How well do first-principles methods describe Sc2(SeO3)3·3H2O (R3c)?

### Volume
| source | value | notes |
|---|---|---|
| r²SCAN | 12.2 Å³/atom | calculated |
| expt. | 12.14 Å³/atom | diffraction |